formula  symmetry  case  expt.  method  remark  result
Co9Zr2Hf  R-3m  ε_biax = +2% in the (0001) plane  -  MACE-MPA-0 (machine-learned potential)  -  volume 13.6 Å³ per atom
IrTeBr  P3m1  -  -  vdW-DF  -  volume 28.5 Å³ per atom
TlSbF8  Amm2  -  -  DFT (PBEsol)  -  volume 13.8 Å³ per atom
Rh3HfB  Pm-3m  -  -  PET-MAD-S 1.6 (machine-learned potential)  -  longitudinal speed of sound in a polycrystal 5.315 km/s; transverse speed of sound in a polycrystal 2.822 km/s; elastic Debye temperature 391.6 K
BiIn3Ag12  Im-3m  uniaxial ε_[001] = -3.6%, ε_⊥ = 0  -  DFT (r2SCAN)  -  calculated band gap 0.00 eV
GaPdHf  P-62m  -  -  hybrid DFT (HSE06)  -  calculated band gap 0.00 eV
ordered WS1.5Te0.5  -  ultrathin sheet  -  GW (G₀W₀@r2SCAN)  -  calculated smallest direct gap 2.487 eV
AlCoMn6  P4/mmm  -  -  DFT (LDA)  doubtful  formation energy -0.02 eV per atom
PbBa3O4  Amm2  -  -  Hartree-Fock  -  median energy of the optical transitions 14.98 eV
K2AlGaS4  C2  on the lattice of Rb2AlGaS4  -  DFT (LDA)  doubtful: this method may have relaxed the cell to another structure than the given one  calculated band gap 2.96 eV
Pt2NiCo  P-6m2  -  -  DFT (LDA)  -  density of states within about 0.2 eV of the Fermi level 1.282 states/eV per atom; spin polarisation near the Fermi level -68.97 %; largest spin moment on one atom 1.949 μB
cubic Laves phase Co2Nb  -  -  -  DFT (PBEsol)  -  density of states within about 0.2 eV of the Fermi level 1.577 states/eV per atom
Ti4HfC4P  I4/mmm  lattice fixed to that of HfZr4C4P  -  LAK  -  density of states within about 0.2 eV of the Fermi level 0.214 states/eV per atom
Ni9CoFe2  P4/mmm  -  -  MACE-MPA-0 (machine-learned potential)  without LO-TO splitting  highest zone-center phonon frequency 266 cm⁻¹
TaSi2  C2/m  uniaxial strain ∥ [001]: -2%  -  DFT (PBEsol)  -  density of states within about 0.2 eV of the Fermi level 0.545 states/eV per atom; energy relative to the unstrained cell 5.267 meV/atom; uniaxial stress, positive in tension -5.103 GPa
C12H11Cl3CoN6  P-1  -  -  DFT (LDA)  -  largest spin moment on one atom 2.300 μB
TiCo4Ge3  I4/mmm  -  -  DFT (PBEsol)  -  lowest optical phonon at the zone centre (negative if imaginary) 109.8 cm⁻¹
Co3U2Si  P63/mmc  ε_biax = +2.4% in the (0001) plane  -  MACE-MPA-0 (machine-learned potential)  -  energy relative to the unstrained cell 15.07 meV/atom; mean in-plane stress, positive in tension 6.895 GPa
Sr2UCu2S5  C2/m  -  -  DFT (PBEsol)  -  volume 20.6 Å³ per atom
V6CuTeSe  P-6  -  -  DFT (r2SCAN)  -  formation energy -0.02 eV per atom
Cr7Ge  Pm-3  +2% biaxial strain in the (111) plane  -  DFT (r2SCAN)  -  volume 11.9 Å³ per atom
Zn2Pt3V  P4/mmm  ε_biax = +0.8% in the (001) plane  -  DFT (r2SCAN)  -  volume 14.3 Å³ per atom
Al3Ti3CN5  P3m1  -  -  TASK  -  calculated band gap 0.00 eV
CsCl-type MgO  -  -  MgO (Fm-3m): volume = 9.35 Å³/atom (300 K, diffraction)  DFT (PBEsol)  -  volume 9.1 Å³ per atom